DFT results

| Crystal | Symmetry | System | Functional | ΔEf [eV per atom] | measured |
|---|---|---|---|---|---|
| HfTi4C4N | R-3m | - | DFT (r2SCAN) | -1.18 | - |
| F3 K2 Mn1 O4 S1 | Pbcn, no. 60 | - | r2SCAN+U | -2.42 | - |
| TiMo2 | P-3m1 | - | DFT (r2SCAN) | -0.10 | - |
| Bi2 C3 Hf1 Ta3 | P3m1, no. 156 | - | r2SCAN+rVV10 | -0.55 | - |
| Bi1 K16 O48 V15 | Pm, no. 6 | - | DFT (r2SCAN) | -2.45 | - |
| Ir1 O24 V1 Zr10 | P1, no. 1 | - | r2SCAN+U | -3.42 | - |
| In1 V1 W8 | I4/mmm, no. 139 | - | DFT (PBEsol) | 0.03 | - |
| B3 F1 N2 O1 | P1, no. 1 | - | r2SCAN+rVV10 | -1.98 | - |
| La4FeGa3O12 | P-1 | - | DFT (r2SCAN) | -2.91 | - |
| O56 Pb1 Sc16 Si15 | R-3m, no. 166 | - | DFT (r2SCAN) | -3.27 | - |
| montroseite vanadium(III) oxyhydroxide | - | - | DFT (r2SCAN) | -2.07 | - |
| Hf5TiO12 | P1 | - | DFT (r2SCAN) | -3.62 | - |
| Ba4 P2 S1 | Pnma, no. 62 | - | r2SCAN+rVV10 | -1.55 | - |
| As2 Ga1 Ru3 | P2₁2₁2₁, no. 19 | - | r2SCAN+rVV10 | -0.24 | - |
| potassium pertechnetate | Pbcn, no. 60 | - | r2SCAN+rVV10 | -1.84 | KTcO4 (I41/a): formation enthalpy -1022 kJ/mol, or -1.766 eV/atom (assessed cycle from measured solution and combustion enthalpies) |
| Ca7 O48 Po1 Ta16 | I-42m, no. 121 | - | r2SCANh | -3.12 | - |
| C12 Lu2 Zr11 | P-3, no. 147 | - | DFT (r2SCAN) | -0.92 | - |
| Ba3 F3 Hf3 K1 O8 | P4/nmm, no. 129 | no spin | r2SCAN+rVV10 | -3.75 | - |
| Ag1 C2 Hf4 S4 | P2/m, no. 10 | - | DFT (r2SCAN) | -1.31 | - |
| chalcopyrite-type LiPN₂ | - | - | r2SCAN+rVV10 | -1.01 | - |
| C2 N1 Np1 Zr2 | P4/nmm, no. 129 | - | DFT (PBEsol) | -0.97 | - |
| O4 Ti3 | Pm-3m, no. 221 | - | r2SCAN+rVV10 | -3.03 | - |
| Ba1 Ir2 O6 | P-31m, no. 162 | - | DFT (r2SCAN) | -1.41 | - |
| Bi1 In15 S16 Se8 | Cm, no. 8 | - | HSEsol | -0.59 | - |